1. ZrGeO$_4$ [P-4m2]: GGA-PBEsol CBM effective mass 0.26 mₑ
2. strontiofluorite (SrF$_2$): SevenNet-l3i5 (machine-learned potential) formation energy from the elements -3.99 eV per atom; vs measured: formation enthalpy -1233 kJ/mol, or -4.26 eV/atom (cubic)
3. Ni$_6$AlSn$_2$ [P-62m]: MACE-MPA-0 (machine-learned potential) volume per atom 13.5 Å^3/atom
4. BaSrZr$_2$O$_6$ [R3m]: LDA directional harmonic mean hole mass ⟨1/m$_h$*⟩⁻¹ 1.264 mₑ
5. CdSnO$_2$ [P4/nmm], under an applied pressure of 1.5 GPa: GGA-PBEsol D(E) averaged from about 0.2 eV below to about 0.2 eV above E$_F$ 0.191 states/eV per atom
6. PtCuAl [F-43m]: r²SCAN D(E) averaged from about 0.2 eV below to about 0.2 eV above E$_F$ 0.390 states/eV per atom, average v$_F$ 9.316 10⁵ m/s
7. NiZnGa$_2$ [P-3m1], under an applied pressure of 2 GPa: GGA-PBEsol a-axis length 3.815 angstrom, c lattice constant 4.803 angstrom, crystallographic density D$_x$ 7.228 g/cm³, average nearest-neighbor distance ⟨d$_{NN}$⟩ 2.400 angstrom, shortest center-to-vertex distance in the Ga coordination polyhedron 2.400 angstrom, longest Ga–neighbour distance in the first coordination sphere 2.912 angstrom
8. RuCo$_5$Ni [Cm], +2.4% [010] uniaxial strain: GGA-PBE a-axis length 8.373 angstrom, cell length b 2.589 angstrom, c lattice constant 7.433 angstrom, crystallographic density D$_x$ 9.397 g/cm³, average nearest-neighbor distance ⟨d$_{NN}$⟩ 2.486 angstrom, shortest center-to-vertex distance in the Ni coordination polyhedron 2.478 angstrom
9. AgMnPO$_4$ [P-1]: PBE+U volume per atom 13.1 Å^3/atom
10. NaCl-type SnSe: r²SCAN volume per atom 27.0 Å^3/atom; vs measured: volume 27.27 Å³/atom (diffraction)
11. Sr2HfTiO6 [Fm-3m], -1% biaxial strain in the (001) plane: GGA-PBEsol volume per atom 12.6 Å^3/atom
12. ThCr2Si2-type BaCu$_2$S$_2$: PET-MAD-S 1.6 (machine-learned potential) lowest zone-centre optic mode frequency (negative when imaginary) 75.20 cm-1
13. stishovite (SiO$_2$): CHGNet 0.3.0 (machine-learned potential) volume per atom 8.0 Å^3/atom; vs measured: volume 7.75 Å³/atom (diffraction)
14. GeSi$_3$ [R3m], under an applied pressure of 0.5 GPa: Tersoff (force field) volume per atom 20.5 Å^3/atom
15. omeiite (OsAs$_2$): WC calculated minimum vertical band gap 0.921 eV
16. ZrN [P6$_3$/mmc], +3% (0001) biaxial strain: r²SCAN (remark: doubtful) average v$_F$ 4.504 10⁵ m/s
17. Bi [C2/m]: r²SCAN (remark: doubtful) average v$_F$ 11.40 10⁵ m/s
18. B31 NiSi, shear strain of +2.25% between the [100] and [001] directions: GGA-PBE (remark: doubtful: the k-mesh, or the interpolation on it, may be too coarse) D(E) averaged from about 0.2 eV below to about 0.2 eV above E$_F$ 0.287 states/eV per atom
19. NiFeCr$_4$S$_8$ [F-43m]: GGA-PBEsol (remark: not the ground state) crystallographic density D$_x$ 4.354 g/cm³, average nearest-neighbor distance ⟨d$_{NN}$⟩ 2.205 angstrom, a-axis length 9.594 angstrom, ⟨d⟩ from the Ni site to its 4 NNs 2.130 angstrom
20. W$_3$MoS$_2$Se$_6$ [P3m1], +2.4% [11-20] uniaxial strain: GFN1-xTB (tight binding) calculated E$_g$ 1.02 eV
21. Mg$_2$CdIn$_2$SiO$_8$ [Cm], +0.8% (001) biaxial strain: r²SCAN calculated E$_g$ 1.96 eV
22. LuAgS$_2$ [I4$_1$/amd], -0.8% (100) biaxial strain: r²SCAN CBM effective mass 0.29 mₑ
23. CaTiO$_3$ [Pm-3m], cell parameters taken from SrTiO$_3$: r²SCAN polycrystalline shear modulus in the Voigt-Reuss-Hill approximation 104.2 GPa, VRH-averaged elastic modulus E 257.3 GPa, single-crystal elastic constant C11 307.7 GPa, single-crystal elastic constant C12 88.70 GPa, single-crystal elastic constant C44 100.8 GPa; vs measured: CaTiO3 (perovskite, Pnma): shear modulus 104 GPa (isotropic aggregate)
24. zinc-blende AlP [F-43m]: LDA Poisson's ratio (Voigt–Reuss–Hill average) 0.265, Vickers hardness (empirical model) 7.453 GPa, longitudinal sound speed in the polycrystalline material 8.014 km/s, transverse elastic wave velocity in the polycrystal 4.530 km/s, elastic-constant Debye temperature T$_D$ 552.5 K; vs measured: Vickers hardness 9.4 GPa (zincblende), Debye temperature 687 K (300 K)
25. In$_3$BN$_4$ [P3m1]: GGA-PBE calculated minimum vertical band gap 0.193 eV
26. rock-salt BaSe [Fm-3m], at 0.5 GPa: PET-OMat-S (machine-learned potential) volume per atom 36.9 Å^3/atom; vs measured: BaSe (Fm-3m) at ambient pressure: volume 35.94 Å³/atom (diffraction)
27. TiCl$_2$ [P-3m1]: PBE+D3(BJ) (remark: doubtful) maximum site-projected spin moment 0.133 Bohr magnetons
28. Pd4GeSi3 [Pmc21]: GGA-PBEsol volume per atom 14.9 Å^3/atom
29. Sc$_2$Cr$_5$C$_4$ [Pbam]: GGA-PBE formation energy from the elements -0.02 eV per atom
30. Cd$_2$MgF$_6$ [P-3m1]: LDA (VWN) (remark: doubtful) directional harmonic mean hole mass ⟨1/m$_h$*⟩⁻¹ 7.229 mₑ
31. ScIn$_2$GaO$_6$ [R3], -1% [1-100] uniaxial strain: LDA CBM effective mass 0.29 mₑ
32. NaLaW$_2$O$_8$ [I-4], +3% [001] uniaxial strain, lateral dimensions fixed: GGA-PBE CBM effective mass 1.78 mₑ